With DFT-LDA, we obtain for hexagonal Al$_4$SiC$_4$ a cell volume per atom of 11 Å3/atom. As measured, Al4SiC4 (P63mc) has a volume of 11.20 Å³/atom (298 K, diffraction).